Calculated properties

SCAN0 predicts that Li4SrP2 (space group R-3m) has a computed E_g of 2.6 eV.

vdW-DF3-opt2 predicts that Sn₂HfTe₆ (space group #164) has a computed E_g of 0.0 eV.

HSE06 predicts that FeSi-type RuGe (-3% uniaxial strain parallel to [001]) (remark: doubtful) has a computed E_g of 0.4 eV. Experiment gives unstrained RuGe (B20 cubic, P213) a band gap of 0.15 eV (ceramic, electrical resistivity).

HSE06+D3(BJ) gives ordered Hf₀.₂₅Zr₀.₇₅S₀.₂₅Se₁.₇₅ (space group #156) a computed E_g of 0.7 eV.

HSE12 predicts that MoPt2-type Pt₂W (biaxially strained by +2% in the (001) plane) has a computed E_g of 0.0 eV.

r²SCAN gives spinel Si₃N₄ (+1.8% shear deformation between [001] and [110]) a computed E_g of 3.8 eV. When unstrained Si3N4 (γ, spinel, Fd-3m) is measured, the band gap is 5.05 eV (direct).

HSE03 gives Hf6Mo3Tl2In (space group Cmmm) a computed E_g of 0.0 eV.

AM05 gives TiV2Mn (space group Immm) a computed E_g of 0.0 eV.

HSE06 predicts that Al₅RuNbTi (space group #123) has a computed E_g of 0.0 eV.

r²SCAN predicts that Ca2Mg2Au4AlGa (space group C222) has a computed E_g of 0.0 eV.

r2SCAN-L predicts that gamma-Mg₂GeO₄ (+1.2% uniaxial strain parallel to [001]) has a computed E_g of 3.5 eV. Experimentally, Mg2GeO4 (spinel, Fd-3m) has an optical gap of 5.1 eV (film, spectroscopic ellipsometry).

DD-RSH-CAM predicts that ordered In₀.₂₅Al₀.₇₅N (space group #6) (+2% (010) biaxial strain, out-of-plane dimension fixed) has a computed E_g of 3.5 eV.